Simulation summary

compound & symmetry & case & experimental value & method & remark & result \\
\hline
B1 CaS & - & - & - & PBE & - & electron effective mass 0.43 electron masses \\
MgCNi3 & Pm-3m & - & - & PBEsol & - & formation energy -0.17 eV per atom \\
InAl2N3 & I-4m2 & - & - & PBEsol & - & calculated smallest direct gap 1.721 eV \\
GaAlP2 & P-4m2 & +2% biaxial strain in the (001) plane, other dimensions held & - & r²SCAN & - & electron effective mass 0.29 electron masses \\
B2NP & P-4m2 & +1% uniaxial strain along [001] & - & r²SCAN & - & lattice constant a 2.896 Å; lattice constant c 4.177 Å; density 3.156 g/cm³; mean distance to the nearest neighbour 1.741 Å; shortest distance from N to its first shell of neighbours 1.690 Å; longest distance from N to its first shell of neighbours 1.690 Å \\
CuAlSe2 & R-3m & - & CuAlSe2 (I-42d): volume = 21.54 Å³/atom (diffraction) & r²SCAN & - & volume 21.9 Å³ per atom \\
SrZn2P2 & P-3m1 & - & - & PBEsol & - & volume 19.9 Å³ per atom \\
MgZnO2 & R-3m & - & - & PBEsol & - & volume 9.5 Å³ per atom \\
Nb3Ir & Pm-3n & - & - & PBE & - & density of states within about 0.2 eV of the Fermi level 0.659 states/eV per atom \\
hexagonal TiB2 & - & - & resistivity = 6.6 μΩ cm (single crystal, 298 K) & PBEsol & - & phonon-limited resistivity at 300 K 6.4 μΩ cm \\
In3Sn & I4/mmm & - & - & r2SCAN+rVV10 & doubtful: the k-mesh, or the interpolation on it, may be too coarse & density of states within about 0.4 eV of the Fermi level 0.438 states/eV per atom \\
Sc2BC2 & I4/mmm & - & - & r²SCAN & - & density of states within about 0.2 eV of the Fermi level 0.349 states/eV per atom \\